Computed values

Q: What does r2SCAN give for BiCsF₄ [R3̄m] (sheared by +2.25% between the [0001] and [11̄00] axes)?
A: The mean distance to the nearest neighbour is 2.426 Å, the shortest distance from Cs to its first shell of neighbours is 2.923 Å and the longest distance from Cs to its first shell of neighbours is 2.966 Å.

Q: What does MEAM (force field) give for MnNi3 [Pm-3m] (+1.6% biaxial strain in the (110) plane)?
A: The energy relative to the unstrained cell is 5.329 meV/atom and the mean in-plane stress, positive in tension is 4.652 GPa.

Task: estimate the PBEsol result for Li3SbTe4 [Pm-3m] (remark: without LO-TO splitting).
Answer: highest zone-center phonon frequency 284 cm⁻¹

Task: estimate the PBEsol result for BaSrZr2O6 [P4/mmm].
Answer: formation energy -3.4 eV per atom

Q: What does WC give for InAlP2 [P-4m2]?
A: The computed band gap is 1.5 eV.
In experiments on In0.5Al0.5P (zincblende random alloy, F-43m), the smallest direct gap is 2.6 eV (film, low-temperature optical absorption).

Q: What does PBE give for TaSiC₂ [P3m1] (-0.5% isotropic strain within the (101̄0) plane)?
A: The volume is 12 Å³ per atom.

Task: estimate the PET-OMat-S (machine-learned potential) result for Sr2MnCrO6 [P4/mmm].
Answer: shear modulus (Hill average) 83.18 GPa, Young's modulus (Hill average) 208.6 GPa, elastic constant C11 223.4 GPa, elastic constant C12 98.02 GPa, elastic constant C13 104.1 GPa and elastic constant C33 211.0 GPa

Q: What does r2SCAN give for ZnHgPtGd [F4̄3m]?
A: The net magnetic moment is 1.8 μB per atom.

Q: What does PBE give for Y2LuScO6 [P3m1] (P3m1 order with 10% unlike pairs)?
A: The density is 6.363 g/cm³, the mean distance to the nearest neighbour is 2.215 Å, the lattice constant a is 3.584 Å and the lattice constant c is 23.16 Å.

Task: estimate the PET-OMAD-S (machine-learned potential) result for Zr₂PbBaO₆ [P4/mmm] (-4.5% uniaxial deformation along [110]).
Answer: energy relative to the unstrained cell 19.17 meV/atom and uniaxial stress, positive in tension -9.541 GPa

Q: What does r2SCAN give for Ti3C2Ge [P63/mmc]?
A: The volume is 12 Å³ per atom.

Task: estimate the PBE result for AlGaNP [R3m].
Answer: density 3.689 g/cm³, mean distance to the nearest neighbour 2.050 Å, lattice constant a 3.550 Å, lattice constant c 17.53 Å and mean distance from the P site to its 4 nearest neighbours 2.300 Å

Task: estimate the PBE+D3(BJ) result for SnZnF₆ [Pm].
Answer: shortest distance from Sn to its first shell of neighbours 1.967 Å and longest distance from Sn to its first shell of neighbours 2.117 Å

Q: What does PBE give for Ta₂SrLi₂O₇ [I4/mmm] (+1.5% uniaxial deformation along [001])?
A: The mean electron effective mass is 0.43 electron masses.

Q: What does GW (G0W0@PBE) give for NbNaO₃ [Amm2]?
A: The computed smallest direct gap is 4.327 eV.
Measurements on NbNaO3 (Pbcm) find a smallest direct gap of 4.45 eV (295 K, spectroscopic ellipsometry).

Q: What does HSE06@PBE give for NbTaNa₂O₆ [R3]?
A: The computed smallest direct gap is 4.507 eV.